Formula  Space group  Case  observed  Method  Remark  Result
CdZnSe2  P3m1  (11-20) surface, 4.1 Å film  -  r²SCAN  -  electron affinity 3.4 eV
MgCdZn3Se5  R3m  -  -  PBE  -  calculated widest gap near the Fermi level 0.917 eV; calculated gap between filled and empty levels 0.917 eV
AlWMo(100)  I4mm  4.8 Å film  -  PBEsol  -  density of states within about 0.2 eV of the Fermi level 1.002 states/eV per atom
AlInO3  P63/mmc  (10-10) surface, 11.3 Å film  -  PBEsol  -  ionization energy 5.6 eV
Si3C  P-4m2  neutral C vacancy, under +1.2% of biaxial strain in the (001) plane, 32-atom cell, C-rich  -  AM05  doubtful: it includes the strain energy of another functional's geometry  formation energy 0.9 eV
MgGaAlO4  Imma  Bi replacing Mg, 1 in 4  -  PBEsol  doubtful  net spin moment of the cell 0.451 μB; largest spin moment on one atom 0.101 μB
Sn2AsBr  Pmn2_1  -  -  rev-vdW-DF2  without LO-TO splitting  highest zone-center phonon frequency 205 cm-1
IrNi3GeSi3  Pm  -  -  r2SCAN+rVV10  -  formation energy -0.5 eV/atom
Zr2N2O  P2_1/m  neutral vacancy on the O sublattice, 40-atom cell  -  PBEsol  -  calculated widest gap near the Fermi level 0.606 eV; calculated gap between filled and empty levels 0.000 eV
Cu2AlGaO4  P-3m1  neutral Cu-on-Al antisite, 32-atom cell  undoped CuAl0.5Ga0.5O2 (alloy, R-3m): band gap 2.84 eV (optical absorption)  PBE  -  calculated widest gap near the Fermi level 0.626 eV; calculated gap between filled and empty levels 0.000 eV
covellite CuS  P63/mmc  (0001) surface, 22.0 Å film  -  r²SCAN  -  density of states within about 0.2 eV of the Fermi level 0.249 states/eV per atom
Fe4SbAs3S4  P1  -  -  HSE06  doubtful: it includes the strain energy of another functional's geometry  energy of mixing from FeSbS and FeAsS in the P21/c structure 21.10 meV/atom
Hf3Ge2  P4/mbm  -  -  PBE  -  density of states within about 0.2 eV of the Fermi level 0.695 states/eV per atom
Bi2S3  R-3m  two-dimensional crystal, 3 layers  -  r2SCAN+D3(BJ)  -  electron affinity 5.2 eV
Ga3P2As  Cm  neutral Li interstitial, 36-atom cell, from the pure elements  -  PBE+D3(BJ)  doubtful: it includes the strain energy of another functional's geometry  formation energy 0.4 eV
Mg2Ag4SiGeTe8  C2  -  -  LDA  -  formation energy -0.1 eV/atom